Task: estimate the DFT (PBEsol) result for the (11-20) surface of ZrWN2 (P-6m2) (7.3 Å film).
Answer: density of states within about 0.2 eV of the Fermi level 0.317 states/eV per atom

Q: What does DFT (PBE) give for the V_N⁰ defect (next to 4 Al and 2 Sc) in Sc₄InAl₃N₈ (C2/m) (supercell size: 48 atoms)?
A: The mean outward shift of the defect site's first shell of neighbours is 0.079 Å and the largest shift of a host atom is 0.102 Å.

Q: What does DFT (PBEsol) give for the V_Cd⁰ defect in Li₂AuCd (Fm3̄m) (pure-element reservoirs, 32-atom supercell)?
A: The formation energy is 0.67 eV.

Q: What does HSE06@PBE give for a (100)-oriented K₅Cl₃Br₂ surface (C2/m) (film 13.3 angstroms in thickness)?
A: The calculated band gap is 5.09 eV.

In the lab, unstrained MgBr2 (P-3m1) shows a band gap of 8.2 eV.
Task: estimate the PBE+D3(BJ) result for CdI2-type magnesium bromide (P3̄m1) (-0.5% biaxial strain in the (0001) plane).
Answer: calculated widest gap near the Fermi level 4.447 eV and calculated gap between filled and empty levels 4.447 eV

Q: What does SevenNet-l3i5 (machine-learned potential) give for K₂ZrF₆ (potassium zirconium fluoride) (C2/c)?
A: The formation energy is -3.43 eV per atom.

Task: estimate the DFT (r2SCAN) result for Ga substituting for Ti in HfTiO4 (P21212) (1 in 4).
Answer: net spin moment of the cell 1 μB and largest spin moment on one atom 0.203 μB

Task: estimate the DFT (r2SCAN) result for CoNiAl2 (Pmma) (remark: doubtful: it includes the strain energy of another functional's geometry).
Answer: formation energy -0.61 eV per atom

In the lab, CrSi2 (C40, P6222) shows a work function of 3.9 eV.
Task: estimate the DFT (PBE) result for the (0001) surface of C40 CrSi2 (P6222) (6.4 Å film) (remark: doubtful).
Answer: work function 4.27 eV

Task: estimate the DFT (LDA) result for HfZrBr3Cl3 (P31m) (remark: doubtful).
Answer: density of states within about 0.4 eV of the Fermi level 0.337 states/eV per atom

Task: estimate the DFT (r2SCAN) result for a (110) thin film of TaC (tantalum monocarbide) (around 8 angstroms thick, outermost tantalum swapped out for titanium).
Answer: density of states within about 0.2 eV of the Fermi level 0.335 states/eV per atom

Task: estimate the DFT (PBEsol) result for the V_Nb⁰ defect (site 1 of 3) in TaNb₃N₄ (Pmm2) (supercell size: 32 atoms).
Answer: mean outward shift of the defect site's first shell of neighbours 0.072 Å and largest shift of a host atom 0.095 Å

Task: estimate the DFT (PBE) result for a (001)-oriented diamond cubic silicon surface (Fd3̄m) (slab thickness 10.9 Å, H-passivated).
Answer: ionization energy 5.02 eV

Q: What does DFT (PBEsol) give for a neutral Ge vacancy (site 1 of 2) in SnSi3C2Ge2 (P3m1) (32-atom cell, from the pure elements) (remark: doubtful)?
A: The formation energy is 1.13 eV.

Task: estimate the SevenNet-0+D3(BJ) (machine-learned potential) result for Na6CdCl8 (Fm-3m).
Answer: longitudinal speed of sound in a polycrystal 4.083 km/s, transverse speed of sound in a polycrystal 2.285 km/s and elastic Debye temperature 266.2 K

Task: estimate the r2SCAN+D3(BJ) result for TiSn₂S₆ (C2/m).
Answer: hole mass (harmonic mean over directions) 0.680 m_e

Q: What does DFT (PBEsol) give for the (101) surface of TiSb₂ (titanium diantimonide) (I4/mcm) (film 6.5 angstroms in thickness)?
A: The work function is 4.38 eV.

Task: estimate the MACE-MPA-0 (machine-learned potential) result for Ti₃Pt₂NiGe₃ (I4̄m2) (remark: without LO-TO splitting).
Answer: highest zone-center phonon 250 cm⁻¹

Q: What does DFT (r2SCAN) give for the (001) surface of Ti2VN3 (I4/mmm) (18.8 Å film)?
A: The work function is 3.03 eV.

In experiments on bulk SnSe (orthorhombic GeS type, Pnma), the band gap is 0.9 eV.
Task: estimate the RPBE result for a (001)-oriented rock salt tin(II) selenide surface (Fm3̄m) (film 6.0 angstroms in thickness).
Answer: calculated band gap 1.04 eV

Q: What does DFT (PBE) give for a (100)-oriented Ge₅Si surface (Imm2) (slab thickness 8.1 Å, H-passivated)?
A: The distance between the film's outermost nuclei other than H is 5.995 Å and the shortest distance between two atoms other than H is 2.412 Å.

Experiment gives AgSbTe2 (P4/mmm) a volume of 27.91 Å³/atom (293 K, diffraction).
Q: What does DFT (PBE) give for AgSbTe2 (R-3m)?
A: The volume is 28.6 Å³ per atom.

Q: What does WC give for InGa₂Al₂AsP₄ (Cm)?
A: The hole mass (harmonic mean over directions) is 0.221 m_e.

Task: estimate the rev-vdW-DF2 result for WMoO6 (Pmn21).
Answer: hole mass (harmonic mean over directions) 1.815 m_e

Q: What does optB88-vdW give for Au₄In₄Sn₃Sb (Pm)?
A: The density of states within about 0.4 eV of the Fermi level is 0.390 states/eV per atom.

Q: What does DFT (r2SCAN) give for a neutral Al vacancy in In2AlSb3 (P3m1) (24-atom cell, from the pure elements) (remark: doubtful)?
A: The formation energy is 2.57 eV.

Task: estimate the LAK result for a sheet of GeSSe (P3m1) (1 layer) (remark: doubtful).
Answer: ionization energy 5.89 eV

Q: What does PET-OMat-S (machine-learned potential) give for InAlSb₂ (P4̄m2)?
A: The bulk modulus is 43 GPa.

Task: estimate the DFT (LDA) result for the (11-20) surface of GaAlNP (P3m1) (5.3 Å film) (remark: doubtful: it includes the strain energy of another functional's geometry).
Answer: surface energy 0.88 J/m²

Task: estimate the DFT (PBE) result for the Fe_Mn⁰ defect in V₂MnFe (P4/mmm) (supercell size: 32 atoms).
Answer: mean outward shift of the defect site's first shell of neighbours 0.011 Å and largest shift of a host atom 0.011 Å

Task: estimate the DFT (PBE) result for a (110)-oriented TiRuNiAl surface (P4mm) (film 10.7 angstroms in thickness) (remark: doubtful: it includes the strain energy of another functional's geometry).
Answer: surface energy 1.83 J/m²

Task: estimate the DFT (PBEsol) result for a neutral Hf vacancy in HfZr (R-3m) (32-atom cell, Zr-rich).
Answer: formation energy 2.21 eV